Calculated properties

## NaScO₂ (R3̄m, no. 166), using the NaYbO₂ cell parameters
MVS results
computed band-gap energy: 4.74 eV

## Sr₂SnGeO₆ (C2/m, no. 12)
r2SCAN results
computed band-gap energy: 1.97 eV

## InAlSe₃ (Cmc2₁, no. 36), +1.5% equibiaxial strain in (010)
DD-RSH-CAM results
computed band-gap energy: 2.24 eV

## BaZrO₃ (R3̄, no. 148)
DD-RSH-CAM results
computed band-gap energy: 7.05 eV
experimental value: BaZrO3 (cubic perovskite, Pm-3m): band gap 5.3 eV

## RbAg₃S₂ (C2/m, no. 12)
AM05 results
computed band-gap energy: 0.33 eV

## NaAuSe (Cmcm, no. 63)
HSEsol results
computed band-gap energy: 2.63 eV

## A7 P, -1% [11̄00] uniaxial strain
HSE06+D3(BJ) results
computed band-gap energy: 0.00 eV
experimental value: unstrained P (orthorhombic layered black phosphorus, Cmce): band gap 0.3 eV (electrical measurements)

## ordered Mg₀.₂₅Zn₀.₇₅S (P4̄3m, no. 215)
r2SCAN results
computed band-gap energy: 2.94 eV
experimental value: Mg0.25Zn0.75S (alloy, P63mc): band gap 3.95 eV (film, 300 K, optical transmission)

## cubic Na₃SbSe₄, under 6 GPa
PBEsol results
computed band-gap energy: 0.62 eV

## V₃In (P4/mmm, no. 123)
HISS results
computed band-gap energy: 0.00 eV
experimental value: V3In (A15, Pm-3n): band gap 0 eV (a metal, no gap)

## InSnPS₆ (R3, no. 146)
PBEsol+D3(BJ) results
computed band-gap energy: 0.61 eV

## Cu₂Te (Cmcm, no. 63), (010)-plane biaxial strain: +2%, cell clamped out of plane
mBEEF results
computed band-gap energy: 0.00 eV
experimental value: unstrained Cu2Te (phase not stated): optical gap 1.08 eV

## SrNi3B (Imma)
HSE06 results
computed band-gap energy: 0.00 eV

## La2NiPtO6 (P21/c), spins ferromagnetic
HSE06 results
computed band-gap energy: 3.37 eV

## MnFe₁₁Co₄Pd₂Ni₂ (I4mm, no. 107)
BEEF-vdW results
computed band-gap energy: 0.00 eV

## NbB₂ (P6₃/mmc, no. 194)
MS-PBEl results
computed band-gap energy: 0.00 eV
experimental value: NbB2 (phase not stated): band gap 0 eV (metallic, no gap)

## Cu₄Zr₂Te₅S (Cm, no. 8), +3% equibiaxial strain in (001)
evGW@r²SCAN results
computed band-gap energy: 0.78 eV

## Sn (R3̄m, no. 166)
r²SCAN+SOC results
computed band-gap energy: 0.00 eV
experimental value: Sn (α, Fd-3m): band gap 0.0 eV (300 K)

## Y₃Li₄Ge₄ (Immm, no. 71), using the Y₃Cu₄Ge₄ cell parameters
r2SCAN results
computed band-gap energy: 0.00 eV

## TaSiSe2 (P63/mmc)
r2SCAN results
computed band-gap energy: 0.00 eV

## Zr₂TiS₂Se₄ (P3m1, no. 156), +2% equibiaxial strain in (0001)
rVV10 results
remark: doubtful: the gap is so narrow that the bands may be crossed or inverted
computed band-gap energy: 0.10 eV

## Ge₂H₄O₂SSe (Pc, no. 7), under 2 GPa
GAM results
computed band-gap energy: 2.38 eV

## ScTiN₂ (P4/mmm, no. 123)
r2SCAN results
computed band-gap energy: 0.00 eV

## ordered Ga₀.₄Al₀.₆N (Imm2, no. 44), shear strain of +6.75% between the [001] and [100] directions
HSE06 results
computed band-gap energy: 4.18 eV
experimental value: Ga0.4Al0.6N (alloy, wurtzite, P63mc): band gap 4.72 eV (film, 295 K, optical transmission)